Formula & Symmetry & Case & Theory & Volume [Å³ per atom] & experiment \\
\hline
orthorhombic SiP2 & Pbam & - & r²SCAN & 22.0 & SiP2 (Pa-3): volume 15.36 Å³/atom (diffraction) \\
Ca3P2 & P-3m1 & - & r²SCAN & 26.5 & - \\
LaPt3Cd4 & P4/mmm & - & PBEsol & 21.3 & - \\
Cs2TaSbO6 & P21/m & - & r²SCAN & 20.3 & - \\
Ag3TeI & Pmmn & - & r2SCAN+rVV10 & 26.3 & - \\
Mg2GePCl5 & P3m1 & - & r2SCAN+rVV10 & 22.8 & - \\
AlB2-type ZrB2 & - & - & PBEsol & 10.1 & volume 10.18 Å³/atom (diffraction) \\
CaZnOS & P63mc & - & r2SCAN+rVV10 & 17.1 & - \\
CaCuO2 & P4/mmm & - & rev-vdW-DF2 & 11.7 & - \\
BaZnPF & P4/nmm & - & r2SCAN+rVV10 & 20.0 & volume 20.42 Å³/atom (293 K, diffraction) \\
YRh2Si & R-3m & - & r2SCAN+rVV10 & 16.4 & - \\
NaLiIn5 & P4/mmm & - & r²SCAN & 24.3 & - \\
BaIBr2 & P-1 & - & r2SCAN+rVV10 & 41.0 & - \\
NiCrO4 & Cmcm & - & r2SCAN+rVV10 & 11.1 & volume 11.51 Å³/atom (diffraction) \\
NaGeTe & P4/nmm & - & r²SCAN & 26.1 & - \\
AsTe2O6F & Pmn21 & - & r2SCAN+D4 & 15.3 & - \\
NaLaPdO3 & C2/m & - & r²SCAN & 14.2 & - \\
Li2PdCu & Fm-3m & - & PBEsol & 12.2 & - \\
RbSeO2F & P212121 & - & r²SCAN & 18.9 & - \\
Cs9Mo6Re5O40 & P1 & - & r²SCAN & 20.8 & - \\
Li3AuN6 & P3m1 & - & r²SCAN & 12.1 & - \\
NaPb2BiO6 & R3 & - & r²SCAN & 14.5 & - \\
ScOF & Imma & - & HSE06 & 14.0 & ScOF (P21/c): volume 11.46 Å³/atom (diffraction) \\
Ba2PbBrF5 & P4mm & - & r2SCAN+rVV10 & 20.0 & - \\
Sc2O2S & P63/mmc & - & r2SCAN+rVV10 & 13.4 & volume 13.43 Å³/atom (diffraction) \\
Li3Cu4Se4 & C2/m & - & r2SCAN+rVV10 & 16.6 & - \\
Li2BiSbO6 & C2 & - & r²SCAN & 12.2 & - \\
Rb4TiO4 & I-4 & - & r²SCAN & 23.0 & - \\
tetragonal MnCuAs & P4/nmm & - & PBE & 14.5 & - \\
ZrMoC2 & P63/mmc & no spin & r²SCAN & 11.4 & - \\
Li2BaTiTe4 & I-42m & - & r²SCAN & 33.1 & - \\
Bi2OS2 & P4/nmm & - & optB86b-vdW & 21.9 & - \\